When the (10-1) surface of monoclinic Li2ZrO3 (C2/c) is calculated with r2SCAN+rVV10, the surface energy per unit area is 1.14 J m⁻².

We ran full matrix elements in PBEsol, on HSE06's bands on CdZnTe2 (I-42d) (carriers: holes) and found that its mobility of holes computed using the full matrix elements is 130 cm²/(V s).

We ran HSE06 on T2-MgAl2C2 and found that its smallest vertical energy difference, up to 5 eV, between the electron band and the next band near the conduction band edge in HSE06 is 2.05 eV.

We ran G0W0 from r2SCAN (with r2SCAN's spin-orbit coupling added) on MgHg2Te3 (Cc) and found that its calculated G0W0+SOC direct band gap is 0.97 eV and its calculated offset of the smallest direct gap above the band gap in G0W0 with SOC is 0.00 eV.

When the (21-30) face of CeCo4B (P6/mmm, No. 191) is calculated with r2SCAN, the surface energy per unit area is 2.15 J m⁻².

We ran r2SCAN on Tb4GaS3 (Pm-3m, No. 221) and found that its ρ is 7.44 g/cm^3, its E_compound − E_competing phases is -7 meV atom⁻¹ and its total density of states (TDOS) at E_F is 0.23 per eV per atom.

We ran PBEsol on V2AlC MAX phase and found that its bulk modulus B_0 is 184 GPa. In the lab, V2AlC (P63/mmc) shows a bulk modulus of 152 GPa (polycrystal, ultrasonic speeds of sound).

We ran the Bethe-Salpeter equation (on r2SCAN's bands) on LiNbO2 (P63/mmc) (gap: HSE06) and found that its BSE-calculated electron–hole binding energy of the lowest-lying spin-singlet exciton is 0.182 eV, its energy separation from S_1 to the first bright excitonic state is 0.000 meV, its splitting between the lowest singlet and the first non-dark singlet is 0.000 meV, its first bright exciton's total oscillator strength is 1.99 per nm³, its oscillator strength of the first bright exciton along its strongest polarization direction is 3.0 per nm³ and its singlet–triplet energy gap ΔE_ST is 57.5 meV.

When MnSb2O6 (P321) is calculated with r2SCAN+U, the ρ is 6.13 g/cm^3 and the E_compound − E_competing phases is -39 meV atom⁻¹.

When the (0001) face of Eu2Y (P6_3/mmc, No. 194) is calculated with r2SCAN+rVV10, the surface energy per unit area is 0.62 J m⁻².

We ran G0W0 from r2SCAN (with r2SCAN's spin-orbit coupling added) on Au2GaAlSe4 (I-4, No. 82) and found that its calculated G0W0+SOC direct band gap is 0.62 eV and its calculated offset of the smallest direct gap above the band gap in G0W0 with SOC is 0.00 eV.

When the (111) face of NiInSb (F-43m, No. 216) is calculated with r2SCAN (remark: on the In side of (111), O next to In, H to Ni), the DFT-r2SCAN reaction barrier for H2O dissociation from the adsorbed molecular precursor is 0.91 eV, the kinetic barrier to dissociative adsorption of H2O gas with the r2SCAN meta-GGA is 0.69 eV, the r2SCAN dissociative adsorption energy of H2O (adjacent fragments) is 0.16 eV and the r2SCAN transition-state energy for H2O dissociation is 0.693 eV.

We ran HSE06 on Zr26RuO54 (Fm-3m, No. 225) and found that its calculated bandgap energy is 4.03 eV.

We ran r2SCAN on SrTaRh2 (P4/mmm) and found that its ρ is 10.10 g/cm^3, its E_compound − E_competing phases is 97 meV atom⁻¹, its cohesion energy is 5.54 eV atom⁻¹ and its total density of states (TDOS) at E_F is 0.82 per eV per atom.

We ran HSE06 on Bi2O2Se (I4/mmm, No. 139) and found that its calculated minimum vertical gap between the valence and conduction bands is 2.21 eV.

We ran derived from a search for surface states (r2SCAN) on HfSnO4 (Cmmm, No. 65) and found that its surface band gap as a percentage of the bulk gap at the semi-local level is 65 %.

We ran r2SCAN+rVV10 on FeGa11Se30 (P1, No. 1) and found that its maximum local magnetic moment is 3.59 μB, its magnetization is 0.00 T and its E(lowest non-FM order) − E(FM) is -3 meV per magnetic atom.

We ran r2SCAN+rVV10 on the (100) face of CdGaSbS (Pmn2_1, No. 31) and found that its surface energy per unit area is 0.58 J m⁻².

When Ag2CO3 (P21/m) is calculated with r2SCAN+rVV10 for the defects, against the other code's G0W0 band edges, the p-type pinning level above the G0W0 valence band edge is -0.87 eV and the n-type doping limit below the G0W0 CBM is 0.53 eV.

We ran r2SCAN on CaBe2P2 (P-3m1, No. 164) and found that its r2SCAN electronic dielectric constant is 8.60.

We ran r2SCAN on Rb3(CO3)2 (Pnnm, No. 58) (remark: the magnetic order is undecided) and found that its maximum local magnetic moment is 0.11 μB, its magnetization is 0.05 T and its spin polarization ratio at the Fermi energy (absolute value) is 100 %.

We ran r2SCAN on CaPt2AlSi (P4/nmm, No. 129) and found that its volume is 17.9 Å³/atom.

We ran r2SCAN on the (210) surface of Sc3Si (P42/n) and found that its E_vac − E_F is 3.18 eV.

We ran HSE06 on ordered Ga0.75Al0.25N (Pm, No. 6) and found that its calculated minimum vertical gap between the valence and conduction bands is 3.76 eV and its calculated SOC-corrected band gap is 3.76 eV. Measurements on Ga0.75Al0.25N (alloy, amorphous) find an optical gap of 4.1 eV (film, from transmission cutoff near 300 nm, UV-visible transmission). Measurements on Ga0.75Al0.25N (alloy, P63mc) find a band gap of 3.95 eV (film, 106 nm, 300 K, spectroscopic ellipsometry).